Relaxed structures from a DFT study of Sb on Ti's site in BaTiO3 (R3m)

They can include metastable forms and reference structures, such as a clean host or a free molecule. Learned potentials proposed many of the starting structures, and made any amorphous part.

A periodic cell (Ba12O36SbTi11, charge +1), relaxed in r2SCAN with forces of up to 0.16 eV/Å left:
60
Lattice="-5.6797 6.5584 -4.6628 2.8399 8.198 4.6628 5.6797 6.5584 -4.6628" pbc="T T T"
O -2.84 9.815 -6.898
O 2.844 9.792 -6.888
O -1.41 12.305 -6.909
O 1.417 12.302 -6.907
O -0.003 14.751 -6.913
O 1.444 17.231 -6.905
Sb 0.003 13.118 -5.78
Ba -5.675 6.557 -4.656
O -2.833 6.536 -4.565
O 2.839 6.542 -4.58
O -1.384 9.041 -4.564
O 1.394 9.034 -4.58
O 4.281 9.024 -4.584
O 0.003 11.494 -4.598
Ba 2.865 11.463 -4.636
O -1.407 13.931 -4.6
O 1.408 13.932 -4.599
O 4.229 13.965 -4.568
O 2.837 16.362 -4.563
O 1.398 18.874 -4.577
Ti 5.692 9.828 -3.571
Ti -0.009 9.76 -3.524
Ti 2.9 14.794 -3.53
Ba 0.004 3.283 -2.329
Ba -2.829 8.206 -2.324
O 0.001 8.211 -2.263
Ba 2.829 8.21 -2.327
Ba 0.002 13.116 -2.284
Ba 5.681 13.109 -2.32
O 4.268 15.575 -2.261
Ba 2.839 18.021 -2.325
O -1.385 5.764 -2.226
O 1.39 5.774 -2.233
O -1.439 10.678 -2.247
O 1.445 10.679 -2.241
O 4.235 10.674 -2.239
O -2.832 13.094 -2.241
O 2.837 13.094 -2.241
O -1.393 15.585 -2.242
O 1.395 15.588 -2.245
Ti -2.84 11.483 -1.254
Ti 2.841 11.479 -1.255
Ti -0.004 16.389 -1.254
Ti 0.003 6.526 -1.232
Ti 5.688 16.409 -1.215
Ba 2.817 4.901 0.023
Ba 0.001 9.854 0.004
Ba 5.683 9.871 0.016
Ba 2.84 14.743 0.005
O 1.393 2.479 0.09
O 0.001 4.902 0.087
O 1.451 7.402 0.097
O 2.846 9.803 0.102
O -1.393 12.308 0.096
O 1.395 12.315 0.104
O 4.288 12.318 0.101
Ti 2.779 8.232 1.128
Ti -0.007 13.119 1.085
Ti 5.689 13.115 1.08
O 1.412 9.015 2.403

A periodic cell (Ba12O36SbTi11, charge -1), relaxed in r2SCAN with forces of up to 0.17 eV/Å left:
60
Lattice="-5.6797 6.5584 -4.6628 2.8399 8.198 4.6628 5.6797 6.5584 -4.6628" pbc="T T T"
O 1.559 12.153 -7.001
O -2.85 9.779 -6.925
O 2.876 9.765 -6.932
Sb -0.002 13.074 -5.779
Ba 0.011 6.545 -4.65
Ba -5.666 6.56 -4.658
Ba -2.853 11.459 -4.65
O -2.822 6.526 -4.595
O 2.847 6.519 -4.596
O -1.398 9.01 -4.564
O 1.434 8.998 -4.591
O 4.272 9.053 -4.638
Ba 2.867 11.475 -4.633
O 4.265 13.982 -4.587
O 2.856 16.395 -4.574
O 1.4 18.833 -4.61
O 0.022 11.371 -4.52
O 1.526 13.973 -4.441
Ti -0.004 9.753 -3.492
Ti 5.691 9.821 -3.545
Ti 2.922 14.8 -3.528
O 5.661 8.385 -2.393
O 4.145 5.612 -2.332
O -1.375 5.759 -2.27
O 1.391 5.767 -2.271
Ba -2.824 8.191 -2.322
O 0.014 8.205 -2.269
Ba 2.839 8.21 -2.317
O -1.437 10.647 -2.26
O -4.221 10.691 -2.287
O 1.461 10.65 -2.25
O 4.247 10.708 -2.291
Ba 0.017 13.114 -2.285
Ba 5.687 13.116 -2.318
Ba 2.848 18.019 -2.324
O -2.845 13.084 -2.21
O 2.873 13.107 -2.224
O -1.404 15.584 -2.222
O 1.418 15.616 -2.229
O 4.293 15.587 -2.244
Ti 0.009 6.497 -1.204
Ti -2.836 11.484 -1.232
Ti 2.852 11.514 -1.213
Ti 0.002 16.398 -1.242
Ti 5.693 16.434 -1.2
O 1.415 2.507 0.05
O 0.004 4.982 0.021
Ba 0.019 9.856 -0.004
Ba 5.682 9.851 0.006
O -1.379 12.285 0.041
O 1.429 7.403 0.079
O 2.85 9.806 0.089
O 1.447 12.28 0.054
O 4.27 12.262 0.065
O 4.168 7.375 0.212
Ti 2.781 8.24 1.134
Ti -0.007 13.128 1.087
Ti 5.703 13.124 1.084
Ba 2.857 11.484 2.322
O 1.419 9.001 2.428

A periodic cell (Ba26O78SbTi25, charge +1), relaxed in r2SCAN with forces of up to 0.14 eV/Å left:
130
Lattice="-2.8399 11.4772 -4.6628 -8.5196 -1.6396 -9.3255 -5.6797 6.5584 9.3255" pbc="T T T"
Ba -11.355 9.835 -13.98
O -9.916 4.108 -11.556
O -9.946 9.021 -11.573
Sb -11.36 9.839 -10.449
O -11.362 8.216 -9.259
Ba -8.49 8.18 -9.312
O -12.767 10.653 -9.26
O -9.954 10.651 -9.261
O -8.53 3.242 -9.221
O -9.973 5.761 -9.222
O -7.136 10.672 -9.225
O -14.197 13.094 -9.237
Ti -8.519 1.633 -8.251
Ti -11.363 6.484 -8.199
Ti -8.45 11.515 -8.195
Ba -8.51 4.916 -6.994
Ba -5.669 9.832 -6.995
O -8.526 -0.001 -6.91
O -9.98 2.486 -6.897
O -7.076 2.476 -6.9
O -11.363 4.932 -6.927
O -5.679 4.893 -6.901
O -12.8 7.4 -6.903
O -9.915 7.398 -6.902
O -7.119 7.395 -6.895
Ba -11.358 9.842 -6.945
O -8.523 9.809 -6.902
O -12.754 12.312 -6.906
O -9.968 12.308 -6.903
Ti -11.361 3.271 -5.908
Ti -5.68 3.284 -5.92
Ti -8.516 8.195 -5.916
Ti -11.357 13.117 -5.916
Ba -8.519 1.675 -4.65
Ba -11.358 6.562 -4.652
Ba -5.677 6.556 -4.666
Ba -14.196 11.477 -4.655
Ba -8.522 11.476 -4.655
O -5.686 1.602 -4.562
O -9.921 4.122 -4.578
O -7.123 4.115 -4.569
O -4.233 4.111 -4.566
O -8.517 6.531 -4.569
O -12.758 9.03 -4.566
O -9.96 9.03 -4.563
O -7.065 9.032 -4.564
O -4.269 9.02 -4.586
O -5.688 11.445 -4.58
O -11.362 11.451 -4.561
O -15.591 13.939 -4.58
O -12.808 13.953 -4.563
O -9.918 13.953 -4.569
Ti -8.519 4.924 -3.586
Ti -2.838 4.92 -3.587
Ti -11.359 9.832 -3.579
Ti -5.677 9.835 -3.587
Ti -14.198 14.757 -3.588
O -4.271 0.812 -2.268
Ba -11.356 3.294 -2.328
Ba -5.679 3.291 -2.331
Ba -14.2 8.197 -2.333
Ba -8.52 8.194 -2.334
Ba -2.837 8.179 -2.332
Ba -11.358 13.113 -2.334
Ba -5.701 13.12 -2.335
O -2.849 3.234 -2.237
O -8.523 3.25 -2.236
O -7.08 5.749 -2.24
O -12.76 5.753 -2.234
O -9.963 5.755 -2.238
O -4.285 5.752 -2.234
O -11.362 8.174 -2.236
O -5.678 8.165 -2.238
O -12.804 10.664 -2.233
O -9.921 10.668 -2.235
O -7.129 10.669 -2.237
O -4.257 10.66 -2.248
O -14.198 13.082 -2.233
O -8.522 13.091 -2.231
O -12.751 15.589 -2.235
Ti -11.359 6.558 -1.253
Ti -5.688 6.554 -1.26
Ti -14.193 11.474 -1.256
Ti -8.532 11.469 -1.257
Ti -2.821 1.641 -1.241
Ba -8.522 4.918 -0.003
Ba -2.843 4.906 -0.008
Ba -11.361 9.834 -0.001
Ba -5.71 9.819 0.01
Ba -8.533 14.764 -0.005
O -4.289 2.466 0.089
O -1.415 2.465 0.08
O -11.356 4.892 0.09
O -5.678 4.891 0.097
O -12.81 7.393 0.093
O -9.918 7.393 0.095
O -7.127 7.389 0.095
O -4.231 7.402 0.102
O -8.523 9.812 0.095
O -12.754 12.305 0.098
O -9.962 12.311 0.099
O -7.062 12.317 0.102
O -11.355 14.729 0.094
Ti -5.686 3.275 1.073
Ti -8.525 8.196 1.077
Ti -11.356 13.11 1.076
Ti -5.747 13.157 1.131
Ba -11.343 6.564 2.329
Ba -5.692 6.556 2.332
Ba -8.53 11.469 2.334
O -7.121 4.113 2.422
O -4.23 4.126 2.43
O -8.52 6.534 2.428
O -9.965 9.029 2.428
O -7.072 9.036 2.426
O -5.675 11.454 2.419
O -9.896 13.948 2.424
O -7.085 13.931 2.392
O -8.508 16.356 2.428
Ti -8.514 4.913 3.399
Ti -5.678 9.842 3.411
Ti -8.527 14.766 3.424
Ba -8.506 8.204 4.658
O -7.073 5.755 4.76
O -4.28 5.756 4.752
O -5.678 8.17 4.758
O -7.124 10.671 4.759
O -8.511 13.087 4.751
Ti -5.671 6.562 5.735
O -7.135 7.385 7.093

A periodic cell (Ba26O78SbTi25, charge -1), relaxed in r2SCAN:
130
Lattice="-2.8399 11.4772 -4.6628 -8.5196 -1.6396 -9.3255 -5.6797 6.5584 9.3255" pbc="T T T"
O -9.808 8.924 -11.671
O -9.925 4.104 -11.573
Sb -11.364 9.813 -10.493
O -8.516 3.301 -9.258
Ba -8.497 8.175 -9.312
O -9.966 5.725 -9.229
O -7.082 10.682 -9.231
O -14.228 13.115 -9.233
O -11.37 8.082 -9.141
O -12.903 10.701 -9.111
O -9.824 10.71 -9.108
Ti -8.514 1.617 -8.269
Ti -11.359 6.469 -8.198
Ti -8.445 11.521 -8.2
O -8.523 0.185 -7.029
Ba -8.514 4.91 -6.991
Ba -11.354 9.836 -6.953
Ba -5.676 9.831 -6.997
O -9.987 2.507 -6.911
O -7.056 2.505 -6.915
O -11.376 4.901 -6.882
O -5.67 4.903 -6.9
O -9.906 7.373 -6.882
O -7.114 7.379 -6.906
O -8.489 9.807 -6.879
O -12.768 12.328 -6.885
O -9.949 12.332 -6.875
Ti -11.36 3.258 -5.899
Ti -5.681 3.275 -5.91
Ti -8.5 8.202 -5.9
Ti -11.375 13.125 -5.898
Ba -11.352 6.558 -4.659
Ba -5.687 6.551 -4.662
Ba -14.195 11.476 -4.652
Ba -8.524 11.473 -4.656
O -5.656 1.641 -4.573
Ba -8.515 1.652 -4.648
O -9.914 4.102 -4.567
O -7.121 4.103 -4.571
O -4.235 4.121 -4.572
O -8.514 6.516 -4.563
O -12.758 9.027 -4.569
O -9.967 9.026 -4.567
O -7.107 8.995 -4.576
O -4.286 9.005 -4.611
O -11.355 11.439 -4.569
O -5.695 11.45 -4.604
O -15.59 13.93 -4.612
O -12.758 13.931 -4.579
O -9.909 13.953 -4.557
Ti -8.517 4.915 -3.572
Ti -2.84 4.912 -3.578
Ti -11.358 9.832 -3.568
Ti -5.669 9.84 -3.599
Ti -14.213 14.751 -3.593
Ba -11.355 3.286 -2.328
Ba -5.682 3.282 -2.322
O -2.851 3.254 -2.25
Ba -14.192 8.203 -2.341
O -11.346 8.168 -2.251
Ba -8.518 8.193 -2.336
Ba -2.835 8.162 -2.336
O -4.392 10.556 -2.34
Ba -11.368 13.113 -2.333
Ba -5.7 13.119 -2.337
O -4.233 0.842 -2.229
O -8.518 3.259 -2.243
O -7.081 5.73 -2.233
O -4.282 5.742 -2.236
O -12.756 5.751 -2.24
O -9.956 5.753 -2.248
O -5.699 8.133 -2.243
O -12.795 10.649 -2.245
O -9.933 10.669 -2.234
O -7.159 10.668 -2.245
O -14.179 13.056 -2.248
O -8.526 13.092 -2.235
O -12.723 15.594 -2.245
Ti -11.356 6.555 -1.252
Ti -2.822 1.649 -1.242
Ti -5.681 6.55 -1.249
Ti -14.197 11.445 -1.24
Ti -8.527 11.474 -1.248
O -1.415 2.487 0.04
Ba -8.519 4.912 0
Ba -2.839 4.904 -0.001
O -12.785 7.406 0.043
Ba -11.363 9.839 -0.004
Ba -5.709 9.817 0.016
Ba -8.544 14.761 -0.002
O -4.277 2.47 0.104
O -11.341 4.895 0.057
O -5.683 4.885 0.098
O -9.92 7.389 0.098
O -7.129 7.388 0.097
O -4.252 7.355 0.101
O -8.523 9.808 0.096
O -12.754 12.315 0.093
O -9.974 12.305 0.092
O -7.121 12.316 0.097
O -11.362 14.732 0.093
Ti -5.686 3.278 1.089
Ti -8.524 8.194 1.089
Ti -11.36 13.106 1.089
Ti -5.762 13.153 1.126
Ba -11.344 6.564 2.326
Ba -5.689 6.551 2.34
Ba -8.534 11.472 2.34
O -7.109 4.116 2.43
O -4.241 4.11 2.431
O -8.52 6.539 2.421
O -9.958 9.028 2.421
O -7.085 9.026 2.425
O -4.302 9.02 2.444
O -9.914 13.945 2.412
O -7.134 13.943 2.432
O -8.521 16.372 2.425
O -5.713 11.45 2.453
Ti -8.523 4.915 3.414
Ti -5.681 9.838 3.418
Ti -8.537 14.76 3.423
Ba -8.506 8.206 4.659
O -7.068 5.756 4.759
O -4.286 5.759 4.762
O -5.686 8.175 4.764
O -7.129 10.665 4.764
O -8.525 13.093 4.759
Ti -5.676 6.558 5.742
O -7.12 7.391 7.088
Ba -5.675 6.555 9.306

A periodic cell (Ba12O36SbTi11, charge +1), relaxed in HSE06 with forces of up to 0.11 eV/Å left:
60
Lattice="-5.6797 6.5584 -4.6628 2.8399 8.198 4.6628 5.6797 6.5584 -4.6628" pbc="T T T"
Ba 0.005 13.115 -9.319
O -2.843 9.796 -6.879
O 2.846 9.768 -6.87
O -1.409 12.307 -6.892
O 1.419 12.302 -6.887
O -0.002 14.753 -6.897
O 1.457 17.242 -6.889
Sb 0.002 13.119 -5.782
Ba 2.864 11.459 -4.655
O 2.836 6.526 -4.566
O 1.381 9.039 -4.559
O 4.287 9.03 -4.569
O 0.005 11.495 -4.582
O -1.407 13.932 -4.581
O 1.411 13.934 -4.583
O -2.834 6.525 -4.547
O -1.366 9.053 -4.54
O 4.214 13.974 -4.547
O 2.836 16.341 -4.539
Ti 0.001 9.754 -3.564
Ti 5.681 9.829 -3.617
Ti 2.902 14.793 -3.568
Ba -2.836 8.206 -2.343
O 0 8.206 -2.252
Ba 2.838 8.202 -2.344
Ba 0.004 13.114 -2.293
Ba 5.68 13.102 -2.337
Ba 2.836 18.033 -2.338
O -1.375 5.772 -2.209
O 1.372 5.783 -2.217
O -1.451 10.684 -2.228
O 1.461 10.684 -2.219
O 4.22 10.683 -2.219
O -2.833 13.081 -2.224
O 2.837 13.081 -2.224
O -1.383 15.59 -2.221
O 1.384 15.598 -2.222
O 4.278 15.579 -2.249
Ti -0.001 6.535 -1.281
Ti -2.839 11.487 -1.296
Ti 2.842 11.486 -1.289
Ti -0.008 16.387 -1.292
Ti 5.694 16.395 -1.275
Ba 2.816 4.901 -0.005
Ba 0 9.865 -0.023
Ba 5.682 9.874 -0.004
Ba 2.838 14.734 -0.017
O 1.38 2.49 0.112
O -0.004 4.894 0.101
O 1.466 7.413 0.119
O 2.846 9.781 0.126
O -1.383 12.313 0.117
O 1.383 12.32 0.129
O 4.302 12.323 0.121
O 7.067 12.319 0.104
Ti 5.695 13.121 1.044
Ti 2.783 8.229 1.091
Ti -0.011 13.127 1.05
Ba 2.85 11.485 2.318
O 1.406 9.017 2.414

A periodic cell (Ba12O36SbTi11, charge -1), relaxed in HSE06 with forces of up to 0.15 eV/Å left:
60
Lattice="-5.6797 6.5584 -4.6628 2.8399 8.198 4.6628 5.6797 6.5584 -4.6628" pbc="T T T"
O 1.508 12.146 -6.986
O -1.472 12.154 -6.977
O -2.837 9.784 -6.913
O 2.857 9.769 -6.917
Sb 0.004 12.969 -5.834
Ba 0.002 16.37 -4.693
O -2.842 6.529 -4.572
O 2.862 6.505 -4.56
O 4.269 9.088 -4.641
O 0.011 11.353 -4.568
Ba 2.888 11.467 -4.643
O 4.289 13.997 -4.565
O 2.866 16.391 -4.566
O 1.386 18.824 -4.588
O -1.388 9.007 -4.532
O 1.407 9.006 -4.546
O 1.609 13.955 -4.364
Ti 5.689 9.785 -3.609
Ti 2.948 14.791 -3.553
Ti 0.004 9.708 -3.54
O 5.667 8.42 -2.464
Ba 2.842 17.964 -2.362
Ba -2.831 8.191 -2.334
O 0.011 8.226 -2.258
Ba 2.842 8.199 -2.337
O -4.202 10.703 -2.266
O 4.228 10.721 -2.258
Ba 0.012 13.113 -2.308
Ba 5.688 13.106 -2.331
O -1.373 5.788 -2.235
O 1.391 5.786 -2.238
O -1.451 10.677 -2.249
O 1.473 10.691 -2.235
O -2.871 13.091 -2.172
O 2.898 13.101 -2.173
O -1.389 15.603 -2.204
O 1.409 15.621 -2.199
O 4.309 15.598 -2.196
Ti -2.837 11.47 -1.281
Ti 2.862 11.494 -1.254
Ti -0.001 16.403 -1.286
Ti 5.707 16.429 -1.261
Ti 0.009 6.494 -1.216
O 1.415 2.536 0.03
Ba 2.802 4.903 0.007
O 0.001 5.011 0.029
Ba 0.018 9.858 -0.037
Ba 2.852 14.724 0.014
O 1.414 7.435 0.105
O 2.838 9.819 0.103
O -1.361 12.303 0.063
O 1.418 12.308 0.092
O 4.295 12.272 0.108
O 4.092 7.377 0.269
Ti -0.017 13.127 1.038
Ti 5.717 13.098 1.042
Ti 2.764 8.236 1.098
Ba 2.856 11.492 2.299
O 1.397 9.027 2.464
Ba 2.846 8.191 4.634

A periodic cell (Ba12O36SbTi11, net moment 1 μB), relaxed in HSE06 with forces of up to 0.26 eV/Å left:
60
Lattice="-5.6797 6.5584 -4.6628 2.8399 8.198 4.6628 5.6797 6.5584 -4.6628" pbc="T T T"
Ba 0.009 13.122 -9.301
Ba 0.005 9.821 -6.983
O -2.846 9.798 -6.883
O 2.828 9.776 -6.906
O -1.42 12.293 -6.884
O 1.416 12.289 -6.892
O -0.019 14.711 -6.883
O 1.478 17.269 -6.881
Ti 2.93 8.269 -5.851
Sb 0.004 13.101 -5.753
O 4.174 8.968 -4.677
Ba 2.862 11.472 -4.651
O -2.84 6.523 -4.55
O 2.825 6.499 -4.581
O 1.379 9.029 -4.586
O -0.001 11.494 -4.585
O -1.418 13.926 -4.576
O 1.399 13.921 -4.586
O 4.213 13.984 -4.575
Ba 0.022 16.414 -4.643
O 2.834 16.364 -4.551
O 1.391 18.878 -4.556
O -1.385 9.048 -4.546
Ti -0.01 9.699 -3.523
Ti 5.728 9.823 -3.505
Ti 2.953 14.839 -3.523
Ba 0.015 3.281 -2.331
Ba -2.828 8.197 -2.31
Ba 2.829 8.189 -2.334
O 0 8.268 -2.292
Ba 0.013 13.122 -2.295
Ba 5.686 13.133 -2.337
O 4.215 15.539 -2.295
O -1.394 5.776 -2.247
O 1.377 5.79 -2.241
O -1.447 10.702 -2.23
O 1.477 10.685 -2.223
O 4.234 10.682 -2.247
O -2.83 13.105 -2.223
O 2.844 13.063 -2.223
O -1.389 15.591 -2.224
O 1.374 15.59 -2.221
Ti -2.826 11.5 -1.273
Ti 2.847 11.481 -1.278
Ti -0.023 16.396 -1.271
Ti -0.007 6.44 -1.205
Ba 2.82 4.895 0.01
O -0.011 5.02 -0.001
Ba 0.004 9.86 -0.004
Ba 2.844 14.737 -0.006
O 1.4 2.478 0.074
O 1.474 7.431 0.1
O 2.861 9.793 0.119
O -1.384 12.318 0.108
O 1.388 12.319 0.119
O 4.303 12.304 0.115
Ti 2.774 8.235 1.104
Ti -0.002 13.129 1.061
Ti 5.694 13.119 1.052
O 1.409 9.008 2.387

A periodic cell (Ba12O36SbTi11, charge +1), relaxed in DD-RSH-CAM with forces of up to 0.18 eV/Å left:
60
Lattice="-5.6797 6.5584 -4.6628 2.8399 8.198 4.6628 5.6797 6.5584 -4.6628" pbc="T T T"
Ba 0.003 13.115 -9.304
O -2.845 9.789 -6.878
O 2.845 9.755 -6.869
O -1.412 12.304 -6.878
O 1.418 12.302 -6.875
O -0.002 14.749 -6.88
O 1.465 17.25 -6.888
Sb 0.001 13.115 -5.766
Ba 2.868 11.455 -4.669
O 2.837 6.52 -4.567
O 1.374 9.044 -4.555
O 4.295 9.032 -4.571
O 0.005 11.497 -4.576
O -1.404 13.93 -4.578
O 1.405 13.93 -4.578
O -2.835 6.519 -4.547
O -1.363 9.055 -4.537
O 4.207 13.974 -4.545
O 2.837 16.336 -4.536
Ti 0 9.75 -3.566
Ti 5.681 9.827 -3.62
Ti 2.904 14.795 -3.575
Ba 2.845 8.203 -2.351
Ba -2.841 8.209 -2.343
O 0.002 8.203 -2.25
Ba -0.001 13.115 -2.294
Ba 5.683 13.102 -2.348
Ba 2.834 18.034 -2.342
O -1.366 5.778 -2.21
O 1.365 5.786 -2.213
O -1.456 10.691 -2.223
O 1.464 10.689 -2.22
O 4.215 10.69 -2.223
O -2.831 13.081 -2.223
O 2.834 13.076 -2.226
O -1.381 15.589 -2.22
O 1.378 15.595 -2.221
O 4.28 15.577 -2.249
Ti 0 6.541 -1.282
Ti -2.839 11.494 -1.297
Ti 2.842 11.487 -1.295
Ti -0.009 16.385 -1.299
Ti 5.695 16.388 -1.282
Ba 2.816 4.896 -0.006
Ba 0.002 9.86 -0.024
Ba 5.683 9.881 -0.01
Ba 2.842 14.741 -0.019
O 1.374 2.491 0.111
O -0.003 4.883 0.098
O 1.477 7.413 0.118
O 2.847 9.775 0.126
O -1.374 12.318 0.119
O 1.377 12.326 0.125
O 4.303 12.329 0.117
O 7.061 12.324 0.105
Ti -0.009 13.13 1.05
Ti 5.693 13.122 1.038
Ti 2.782 8.232 1.087
Ba 2.848 11.484 2.308
O 1.405 9.015 2.416

A periodic cell (Ba12O36SbTi11, charge -1), relaxed in DD-RSH-CAM with forces of up to 0.19 eV/Å left:
60
Lattice="-5.6797 6.5584 -4.6628 2.8399 8.198 4.6628 5.6797 6.5584 -4.6628" pbc="T T T"
O -1.463 12.157 -6.982
O 1.496 12.155 -6.99
O -2.836 9.78 -6.909
O 2.854 9.763 -6.912
Sb 0.009 12.959 -5.854
Ba 0.007 16.349 -4.699
O -2.842 6.515 -4.567
O 2.863 6.486 -4.556
O 4.269 9.089 -4.644
O 0.016 11.333 -4.572
Ba 2.894 11.47 -4.645
O 4.292 13.999 -4.561
O 2.877 16.389 -4.564
O 1.38 18.816 -4.587
O -1.386 9.006 -4.528
O 1.409 9.001 -4.543
O 1.628 13.967 -4.357
Ti 5.689 9.788 -3.613
Ti 2.957 14.793 -3.554
Ti 0 9.711 -3.546
O 5.666 8.405 -2.481
Ba 2.845 17.968 -2.367
Ba -2.829 8.195 -2.34
O 0.011 8.222 -2.258
Ba 2.842 8.195 -2.346
O -4.199 10.697 -2.263
O -1.453 10.679 -2.251
O 4.225 10.715 -2.252
Ba 0.015 13.125 -2.328
Ba 5.691 13.105 -2.335
O -1.37 5.794 -2.23
O 1.381 5.79 -2.228
O 1.477 10.693 -2.234
O -2.875 13.078 -2.167
O 2.905 13.092 -2.165
O -1.388 15.612 -2.195
O 1.4 15.631 -2.189
O 4.312 15.602 -2.195
Ti -2.838 11.467 -1.28
Ti 2.861 11.491 -1.258
Ti -0.004 16.409 -1.28
Ti 5.704 16.435 -1.255
Ti 0.007 6.503 -1.211
O 1.411 2.541 0.033
Ba 2.801 4.908 0.004
O 0.001 5.002 0.035
Ba 0.018 9.863 -0.041
Ba 2.856 14.729 0.01
O 1.409 7.441 0.104
O 2.83 9.827 0.104
O -1.356 12.304 0.055
O 1.412 12.316 0.095
O 4.3 12.27 0.112
O 4.071 7.398 0.281
Ti -0.015 13.12 1.034
Ti 5.715 13.086 1.041
Ti 2.753 8.248 1.097
Ba 2.855 11.499 2.305
O 1.391 9.033 2.467
Ba 2.845 8.191 4.629

A periodic cell (Ba12O36SbTi11, net moment 1 μB), relaxed in DD-RSH-CAM with forces of up to 0.13 eV/Å left:
60
Lattice="-5.6797 6.5584 -4.6628 2.8399 8.198 4.6628 5.6797 6.5584 -4.6628" pbc="T T T"
Ba 0.007 13.121 -9.301
Ba 0.001 9.83 -6.981
O -2.848 9.792 -6.886
O 2.828 9.765 -6.907
O -1.421 12.293 -6.883
O 1.414 12.288 -6.889
O -0.018 14.702 -6.873
O 1.492 17.278 -6.867
Ti 2.932 8.271 -5.856
Sb 0.001 13.097 -5.757
O 4.17 8.961 -4.68
Ba 2.858 11.473 -4.656
O -2.842 6.51 -4.551
O 2.825 6.492 -4.58
O -4.274 9.029 -4.593
O 1.367 9.033 -4.581
O -0.002 11.497 -4.58
O -1.417 13.927 -4.573
O 1.393 13.922 -4.585
O 4.206 13.99 -4.572
Ba 0.02 16.418 -4.646
O -1.378 9.051 -4.543
O 2.833 16.359 -4.544
Ti -0.012 9.698 -3.523
Ti 5.731 9.82 -3.495
Ti 2.954 14.84 -3.521
Ba -2.831 8.197 -2.318
Ba 2.828 8.184 -2.34
O 0 8.265 -2.291
Ba 0.017 13.122 -2.301
Ba 5.685 13.133 -2.339
O 4.219 15.544 -2.295
O -1.387 5.781 -2.247
O 1.37 5.792 -2.244
O -1.449 10.707 -2.219
O 1.482 10.684 -2.218
O 4.233 10.68 -2.247
O -2.827 13.102 -2.218
O 2.845 13.058 -2.217
O -1.385 15.592 -2.223
O 1.367 15.596 -2.216
Ti -2.819 11.509 -1.273
Ti 2.851 11.478 -1.286
Ti -0.032 16.403 -1.27
Ti -0.009 6.439 -1.214
Ba 2.822 4.892 0.003
O -0.009 5.031 -0.004
Ba 0.008 9.857 -0.013
Ba 2.844 14.74 -0.013
O 1.484 7.433 0.104
O 2.863 9.786 0.119
O -1.376 12.323 0.11
O 1.382 12.32 0.117
O 4.303 12.304 0.113
O 7.067 12.323 0.111
Ti 5.688 13.116 1.045
Ti 2.775 8.239 1.104
Ti 0 13.128 1.06
Ba 2.857 11.479 2.327
O 1.401 9.011 2.388
